DFT results

* Ag7Cu (space group I4/mmm): PBEsol calculated band gap 0.0 eV
* CrCo5 (space group Amm2): mBEEF (remark: doubtful) magnetic moment 0.9 μB/atom
* BaSb₂Zn (space group P4/nmm, tetragonal), +1.6% biaxial strain parallel to (001): r2SCAN strain normal to the (001) plane -1.393 %
* Fe₃NiPd₂ (space group Imma, orthorhombic): r2SCAN volume 13 Å³/atom
* Cd₃Dy (space group I4/mmm, tetragonal): v2-sregTM magnetic moment 0.0 μB/atom
* chalcopyrite AlCuSe₂ (space group I-42d, tetragonal), ε_[001] = -1%, uniaxial: SevenNet-l3i5 (machine-learned potential) energy relative to the unstrained cell 0.309 meV/atom, uniaxial stress, positive in tension -0.443 GPa
* MoPt₃ (space group Pmmn, orthorhombic): MS-B86bl formation energy -0.3 eV/atom
* CuNb₃Ru₄ (space group I4/mmm, tetragonal): MS1 calculated band gap 0.0 eV
* WC-type TeZr, ε_[11-20] = +2.4%, uniaxial: LDA volume 23 Å³/atom [measured: unstrained TeZr (P-6m2): volume = 23.63 Å³/atom (diffraction)]
* C₁₀H₁₂P₂ (space group P-1, triclinic): B1WC calculated band gap 3.6 eV
* GeSi₃ (space group P-4m2, tetragonal): SevenNet-0 (machine-learned potential) volume 21 Å³/atom
* TiMo2Si3C6 (space group P3m1): TASK calculated band gap 0.0 eV